Computed values

compound; symmetry; case; method; remark; calculated band gap [eV]; experimental value
hexagonal MoP; -; at 3 GPa; DFT-PBE; -; 0.00; MoP (P-6m2) at ambient pressure: band gap = 0 eV (a metal, no gap)
BePO3; -; ultrathin sheet; r2SCAN+D4; -; 3.84; -
NaYbSe2; R-3m, No. 166; -; DFT-HSE06; 4f levels left out; 2.83; optical gap = 1.9 eV (roughly, at an unstated temperature, by optical absorption)
PbGeAs2; R3m; -; optB86b-vdW; -; 0.00; -
Ta2NbC3; Amm2, No. 38; on the lattice of Ta2NbN3; DFT-PBE; -; 0.00; -
tetragonal InTe; -; at 8 GPa; DFT-HSE06; -; 0.00; InTe (tetragonal TlSe-type, I4/mcm) at ambient pressure: band gap = 0.4 eV (77 K, scanning tunnelling spectroscopy)
O3-LiCoO2; -; +3% biaxial strain in the (0001) plane; vdW-DF2; -; 0.89; -
ScGaN2; P3m1, No. 156; -; GW (G₀W₀@PBE); -; 3.10; -
MgIn2S4; Fd-3m, No. 227; -; BLYP; -; 1.83; -
MgSnO2; P4mm, No. 99; on the lattice of CdSnO2; rSCAN; -; 1.77; -
LaAlSi; I41md; +1.2% biaxial strain in the (001) plane; DFT-PBEsol; -; 0.00; -
Ga4As3P; Cm, No. 8; -3% biaxial strain in the (001) plane, other dimensions held; HSE06@PBE; -; 1.56; Ga4As3P (alloy, F-43m): band gap = 1.72 eV (film, photoluminescence)
BaCaOSe; P4/mmm, No. 123; -; HSE06@PBE; -; 3.25; -
cubic SrTiO3; Pm-3m, No. 221; -; DFT-PBE; -; 1.88; band gap = 3.2 eV (298 K)
BaSrZr2O6; P4/mmm; +1.8% shear strain between [100] and [001]; HSE06@PBE; -; 5.01; -
VC; Fm-3m, No. 225; on the lattice of TaC; WC; -; 0.00; unstrained VC (NaCl type, Fm-3m): band gap = 0 eV (a metal, no gap)
HgMnTe2; R3m; -; rSCAN; "not the ground state; doubtful: the gap is so narrow that the bands may be crossed or inverted"; 0.11; -
Hg3ZnSeTe3; R3m, No. 160; on the lattice of Cd3ZnSeTe3; LAK; -; 0.00; -
GaAlN2; P3m1, No. 156; -0.75% biaxial strain in the (11-20) plane; HSE06@PBE; -; 4.06; -
wurtzite CdSe; P6_3mc, No. 186; -; HSE06@PBE; -; 1.31; band gap = 1.74 eV (α, 298 K)
VGe2Sb; R3m, No. 160; +1.6% biaxial strain in the (0001) plane; DFT-PBEsol; -; 0.00; -
SnSi5; P2_1/m, No. 11; -; HSE03; -; 0.62; -
PbSi5N8; R-3m, No. 166; -; HSE06@PBE; -; 2.22; -
SnCdO2; Cm, No. 8; -; DFT (LDA); -; 0.74; -